DFT results

When In2Ga2TeS5 (space group #8) is calculated with rVV10, the mean atomic volume is 25 Å3/atom.

We ran EAM (force field) on Co4Pd5 (space group I4/mmm) and found that its shear modulus (VRH average) is 61.49 GPa, its Young's modulus (Voigt–Reuss–Hill average) is 167.1 GPa, its stiffness matrix element C11 is 296.2 GPa, its stiffness matrix element C12 is 120.0 GPa, its stiffness matrix element C13 is 175.3 GPa and its stiffness matrix element C33 is 236.4 GPa.

When NaMgAsO4 (space group #82) is calculated with TASK, the CBM effective mass is 0.63 m_0.

We ran DFT-PBEsol on WPtCu (space group P-6m2) (on the lattice of NbPtCu) and found that its density of states within about 0.2 eV of the Fermi energy is 0.417 states/eV per atom, its Fermi-surface average of vF is 5.589 10⁵ m/s, its isotropically averaged Drude plasma energy is 5.362 eV, its intraband plasma frequency ωp (E ∥ ab) is 4.156 eV, its ωp ∥ c is 7.192 eV and its ρ × λ (directional average) is 11.24 10⁻¹⁶ Ω m².

We ran DFT (LDA) on BaNb2O6 (space group C2/m) and found that its E_form is -3.2 eV/atom.

We ran hybrid DFT (HSE06) on AlAsO4 (space group #65) and found that its mean atomic volume is 9 Å3/atom. When AlAsO4 (P3121) is measured, the volume is 13.68 Å³/atom (diffraction).

We ran DD-RSH-CAM on Cs3KMoWO8 (space group #156) and found that its computed direct gap Eg,dir is 8.974 eV.

When ScZrSnN (space group P63mc) (on the lattice of ScTiSnN) is calculated with hybrid DFT (HSE06), the density of states within about 0.2 eV of the Fermi energy is 0.276 states/eV per atom.